Simulation summary

GGA-PBEsol run on GaAlSb2 [P3m1], neutral Ga vacancy, 36-atom cell, from the pure elements (remark: doubtful) finished: formation energy = 2.08 eV
SevenNet-0 (machine-learned potential) run on Co2AgCu [Cm] (remark: doubtful: it relaxed to a cell whose proportions differ from the given one's by over 8%) finished: shear modulus (Hill average) = 29.70 GPa, Young's modulus (Hill average) = 82.90 GPa, Poisson's ratio (Hill average) = 0.396, longitudinal speed of sound in a polycrystal = 4.331 km/s, transverse speed of sound in a polycrystal = 1.800 km/s, elastic Debye temperature = 257.2 K
PET-OMat-S (machine-learned potential) run on epsilon-TaN (10-10) [No. 189], 16.4 Å film finished: surface energy = 2.12 J/m2
GGA-PBEsol run on anatase-type SnO2 [I41/amd], (110) surface, 7.1 Å film finished: ionization energy = 6.78 eV; vs measured: SnO2 (rutile, P42/mnm): ionisation energy 8.5 eV
PET-MAD-S 1.6 (machine-learned potential) run on Ra [No. 229] finished: volume = 75.6 Å³/atom; vs measured: volume 68.22 Å³/atom (diffraction)
PET-MAD-S 1.6 (machine-learned potential) run on bcc In (111), 8.6 Å film finished: surface energy = 0.35 J/m2; vs measured: In (I4/mmm): mean surface energy 0.6 J/m²
HSEsol run on In2SeS, substitutional Sb on the Se site in a sheet, under -1.2% of biaxial strain in its plane, 11.1% Sb finished: calculated widest gap near the Fermi level = 1.406 eV, calculated gap between filled and empty levels = 0.115 eV, net spin moment of the cell = 1 μB, largest spin moment on one atom = 0.260 μB
GGA-PBE run on B2 AlCo (110) [No. 221], 10.1 Å film finished: surface energy = 2.15 J/m2
rev-vdW-DF2 run on PtSnSe4 [No. 13], two-dimensional crystal, 2 layers finished: ionization energy = 5.86 eV
HSE06@PBE run on wurtzite CdTe (10-10), 12.1 Å film finished: calculated smallest direct gap = 1.815 eV; vs measured: CdTe (P63mc): band gap 1.47 eV (film, UV-Vis absorption)
MACE-MPA-0 (machine-learned potential) run on Cu2GeSe3 [Cc], (010) surface, 5.9 Å film finished: surface energy = 0.31 J/m2
DFT-LDA run on SnTiO4 [No. 119] finished: volume = 12.3 Å³/atom